DFT (PBEsol) run on GaAlO2 (space group R-3m), -1.2% uniaxial strain along [1-100] finished: lowest optical phonon frequency at Γ (imaginary shown as negative) = 108.7 1/cm
LDA+U run on Mg2CdZnTe4 (space group P-4m2) finished: elastic stiffness constant C13 = 37.37 GPa, elastic stiffness constant C33 = 57.21 GPa, elastic stiffness constant C44 = 19.76 GPa, isotropic Poisson ratio (VRH) = 0.346, longitudinal sound velocity v_l (polycrystalline) = 3.607 km/s, transverse acoustic velocity v_T in polycrystalline form = 1.752 km/s
OFR2 run on Y2Pt3Si (space group R-3m) finished: formation energy per atom = -1.1 eV atom⁻¹
hybrid DFT (HSE06) run on Mn2Ge (space group P63/mmc) finished: D(E) averaged from about 0.2 eV below to about 0.2 eV above E_F = 0.613 states/eV per atom, spin polarisation near the Fermi level = -52.80 %, maximum local spin moment = 4.261 Bohr magnetons
DD-RSH-CAM run on Sr2NH (space group R3m) finished: calculated electronic band gap = 3.3 eV
DFT (PBEsol) run on AlNbO4 (aluminum orthoniobate) (space group I-4m2), +1% equibiaxial strain in (001) finished: average volume per atom = 12 A^3/atom
PBEsol+SOC run on NiAu2AgIn (space group P3m1) finished: D(E) averaged from about 0.2 eV below to about 0.2 eV above E_F = 0.509 states/eV per atom
DFT (PBEsol) run on n = 2 Ruddlesden–Popper Sr3Ti2O7, -1.6% equibiaxial strain in (001) finished: average volume per atom = 12 A^3/atom; vs experiment: unstrained Sr3Ti2O7 (I4/mmm): volume = 12.92 Å³/atom (diffraction)
PBEsol on HSE06 bands+SOC run on TiRuAl2 (space group F-43m), +2.4% equibiaxial strain in (001) finished: directionally averaged electron mobility at room temperature = 73.40 cm²/Vs, directionally averaged electron mobility in the plane of the applied strain at room temperature = 83.52 cm²/Vs, mobility of electrons along the normal to the strained plane at room temperature = 53.16 cm²/Vs
DFT (PBEsol) run on D019 yttrium trialuminide (remark: doubtful) finished: D(E) averaged from about 0.2 eV below to about 0.2 eV above E_F = 0.340 states/eV per atom
HSE12 run on LaScOs (space group P4/nmm) finished: average volume per atom = 23 A^3/atom
PBEsol+SOC run on PtCu2Al (space group P4/mmm) finished: D(E) averaged from about 0.2 eV below to about 0.2 eV above E_F = 0.397 states/eV per atom, ⟨v_F⟩ = 6.282 10⁵ m/s